DFT results

1. CsRbNa2Cu2P2 [Pm, no. 6]: HSE06 energy relative to the composition-weighted average of CsNaCuP and RbNaCuP in their P21/m forms 4.332 meV/atom
2. PdFe3CuNi2 [P1, no. 1]: HISS DOS near EF (about ±0.4 eV) 0.268 states/eV per atom, spin polarization around the Fermi energy -25.39 %, largest on-site spin moment 3.307 Bohr magnetons
3. PdAgZnIn (110) [F-43m, no. 216], 9.0 Å thick layer: GAM vacuum work function 4.3 eV
4. In3Ga3SeTe5 [Cm, no. 8], free-standing 2D crystal, 2L: LDA (remark: doubtful) IP 5.1 eV
5. RuRh4 [I4/m, no. 87]: SevenNet-0 (machine-learned potential) lowest zone-center optical phonon frequency (negative if imaginary) -61.11 cm-1
6. TiTaNb2Co8 [P-4m2, no. 115]: PBEsol+DMFT largest screened d-shell local moment in the paramagnetic phase 0.238 Bohr magnetons, max. instantaneous d moment 1.753 Bohr magnetons
7. InGaAl4Sb2As4 [Cm, no. 8]: GAM energy relative to the composition-weighted average of InGaAl4Sb6 and InGaAl4As6 in their Cm forms 17.64 meV/atom
8. 8H-ZnS [P63mc]: HSE06 theoretical width of the largest electronic gap close to EF 3.295 eV, theoretical E_LUMO − E_HOMO 3.295 eV [measured: band gap 3.83 eV (8H)]
9. TaRh2 (100) [Cmmm, no. 65], 3.9 Å thick layer: PBEsol surface energy 2.9 J/m²
10. chalcopyrite GaAs0.5Sb0.5 (110), 8.4 Å thick layer: r²SCAN IP 5.0 eV
11. β-bismuth niobate, Lu_Bi center (6-fold site), 1 out of 4: HSE06 theoretical width of the largest electronic gap close to EF 3.851 eV, theoretical E_LUMO − E_HOMO 3.851 eV [measured: BiNbO4 (P-1): optical gap 3.36 eV (at an unstated temperature, by diffuse reflectance, on a polycrystal)]
12. NaCoF3 [Pnma, no. 62]: r²SCAN (remark: not the ground state) volume 12 Å³ per atom [measured: volume 11.83 Å³/atom (293 K, diffraction)]
13. W2TiMoTe8 [P1]: SOGGA DOS near EF (about ±0.4 eV) 0.488 states/eV per atom
14. Au6Ag2Zn3 (100) [C2/m, no. 12], 4.6 Å thick layer: r²SCAN vacuum work function 4.7 eV
15. SrLa2S2F4 (100) [I4/mmm, no. 139], 4.0 Å thick layer: PBEsol theoretical smallest direct gap 3.387 eV
16. Ta3W2Mo3P8 [Pm, no. 6], V_P× center (site 8 of 8), 32 atoms per supercell, pure elements as reference: r²SCAN+SOC (remark: doubtful: it includes the strain energy of another functional's geometry) E_form 3.5 eV
17. SrNi3Ge2 (10-10) [P63/mmc, no. 194], 6.9 Å thick layer: PBEsol theoretical energy band gap 0.0 eV
18. Ca3Au4Zn2In2 [P-3m1, no. 164], Zn_i× center, 33 atoms per supercell, pure elements as reference: SG4 (remark: doubtful: it includes the strain energy of another functional's geometry) E_form -0.1 eV
19. PdAu2In [I-4m2, no. 119]: r²SCAN+D3(BJ) E_form -0.3 eV per atom
20. Au8Zn2Sn [C2/m], (001) surface, 12.8 Å film: r²SCAN (remark: doubtful) DOS near EF (about ±0.2 eV) 0.253 states/eV per atom
21. Ta4MoSi3C8 [P3m1, no. 156], V_C× center (site 1 of 8), 48 atoms per supercell, pure elements as reference: r²SCAN+SOC E_form 2.2 eV
22. Mn2Fe5Co (11-20) [P-6m2, no. 187], 3.7 Å thick layer: PBEsol (remark: doubtful: the cells may differ in a second way, such as a distortion that only some of them made, so their differences needn't come from the stated change) vacuum work function 4.0 eV
23. Hf8Sn [I4/mmm, no. 139]: PBEsol (remark: without LO-TO splitting) highest optical phonon frequency at Γ 146 cm-1
24. SrPt2SnAs (010) [P21/m, no. 11], 8.9 Å thick layer: PBEsol surface energy 0.8 J/m²